Co2Cu7Sn3 [Imm2] | r²SCAN | density of states N(E) averaged over approximately EF ± 0.4 eV 0.477 states/eV per atom | spin polarisation of the electronic states near the Fermi level -38.65 % | maximum spin magnetic moment on a single atom 1.269 Bohr magnetons
PtCuGaZn [F-43m], on the lattice of PtCuGaAl | mBEEF | computed bandgap 0.00 eV
lead hafnium oxide (PbHfO3) [Ima2], +1.5% shear strain between [001] and [010] | r²SCAN | hole eff. mass (directional harmonic avg.) 1.337 mₑ | total energy per atom referenced to zero strain 0.490 meV atom⁻¹ | shear stress 0.691 GPa
TiAl2 [Pmmn] | PET-OMAD-S (machine-learned potential) | atomic volume 16.2 A^3/atom; vs expt.: TiAl2 (Cmmm): volume = 16.09 Å³/atom (diffraction)
Ag2HfCl6 [R-3] | LDA | lowest ω_opt(Γ) (< 0 if imaginary) 46.67 cm⁻¹
distrontium stannate (Sr2SnO4) [P42/ncm], +1.2% biaxial strain in the (001) plane | PET-OMAD-S (machine-learned potential) | total energy per atom referenced to zero strain 2.126 meV atom⁻¹ | average in-plane stress (tensile positive) 1.893 GPa
Ga2BNP2 [Cm] | r²SCAN | atomic volume 14.2 A^3/atom
Hf3Nb [Cmcm] | PBEsol+DMFT | computed bandgap 0.00 eV; vs expt.: Hf0.75Nb0.25 (alloy): band gap = 0 eV (a metal, no gap)
mercuric molybdate (HgMoO4) [P2/c] | PBEsol | electron effective mass m* 0.89 mₑ
Nb4AlGa [Cmmm] | PET-OMat-S (machine-learned potential) | E_form -0.20 eV atom⁻¹
Cu2CoTiSe4 [I-42m] | LDA (remark: doubtful: it includes the strain energy of another functional's geometry) | E_form -0.22 eV atom⁻¹
lead(II) zirconate (PbZrO3) [Amm2], -0.75% uniaxial strain along [001] | r²SCAN | atomic volume 14.6 A^3/atom; vs expt.: unstrained PbZrO3 (Amm2): volume = 14.36 Å³/atom (diffraction)
Ba2Bi2O7 [C2/m] | rMS-RPBEl | electron effective mass m* 0.66 mₑ
Ca2Mg5Si3 [P4mm] | PET-MAD-S 1.6 (machine-learned potential) | Hill shear modulus 33.52 GPa | aggregate Young's modulus Y (VRH) 81.49 GPa | elastic stiffness coefficient c11 91.59 GPa | elastic stiffness coefficient c12 17.78 GPa | elastic stiffness coefficient c13 27.25 GPa | elastic stiffness coefficient c33 104.4 GPa
Zn2SnGeP4 [C2], I-4 order | HSE06 | unit-cell parameter a 7.875 Å | b lattice parameter 11.04 Å | c-axis length 5.566 Å | density 4.328 g/cm³ | average nearest-neighbor distance 2.372 Å
AuZn5 [P21/m] | PBEsol | atomic volume 14.6 A^3/atom
Ti2Cu3Ru [Cmmm] | r²SCAN (remark: without LO-TO splitting) | top zone-centre optical mode 293 cm⁻¹
Sr2PdAg [P4/mmm] | r²SCAN | density 5.852 g/cm³ | average nearest-neighbor distance 3.267 Å | unit-cell parameter a 3.803 Å | c-axis length 7.641 Å | shortest Pd–X distance (X any atom) 3.234 Å
Sr2YScAg4Zn4 [C2/m] | HISS | density of states N(E) averaged over approximately EF ± 0.4 eV 0.625 states/eV per atom
KAuSe [P4/nmm] | MACE-MPA-0 (machine-learned potential) | E_form -0.51 eV atom⁻¹
copper(I) ferrite (CuFeO2) [C2/m] | LDA+U | maximum spin magnetic moment on a single atom 4.122 Bohr magnetons; vs expt.: ordered moment = 4.17 μB (for Fe, 4 K, neutron powder diffraction)
SbSeCl [P63mc] | r²SCAN+D3(BJ) | E_form -0.60 eV atom⁻¹
Li5AgCu [Imm2] | HISS | computed bandgap 0.00 eV
SnSi2 [I4/mmm] | GFN1-xTB (tight binding) | ΔE relative to Pm 90.41 meV atom⁻¹
In6P3NSb2 [P3m1] | M06-SX | computed bandgap 0.00 eV
Ta4NbSe10 [Cm] | r²SCAN (remark: doubtful: it includes the strain energy of another functional's geometry) | E_form -0.94 eV atom⁻¹
TaTi2W3Al2 [C2] | r²SCAN | density of states N(E) averaged over approximately EF ± 0.2 eV 1.026 states/eV per atom
Cd3Zn4SSe6 [Cm] | BLYP | hole eff. mass (directional harmonic avg.) 0.236 mₑ
InScAl2N4 [I-4m2], on the lattice of YScAl2N4 | v2-sregTM | computed lowest direct bandgap 1.903 eV
AlTeS [P21/c], +1.5% shear strain between [010] and [001] | HSE06 | computed bandgap 0.00 eV
Mn6ZnSiN2 [P4/mmm] | PBEsol | density of states N(E) averaged over approximately EF ± 0.2 eV 0.716 states/eV per atom | spin polarisation of the electronic states near the Fermi level -23.45 % | maximum spin magnetic moment on a single atom 2.300 Bohr magnetons | magnetocrystalline anisotropy energy (positive for an easy axis) -0.050 meV atom⁻¹ | volumetric magnetocrystalline anisotropy Kmc (positive for easy axis, negative for easy plane) -0.789 MJ/m³ | element-resolved orbital moment for the most magnetic element 0.018 Bohr magnetons
C2Br3N [Cmc21], at 3 GPa | rVV10 | atomic volume 19.7 A^3/atom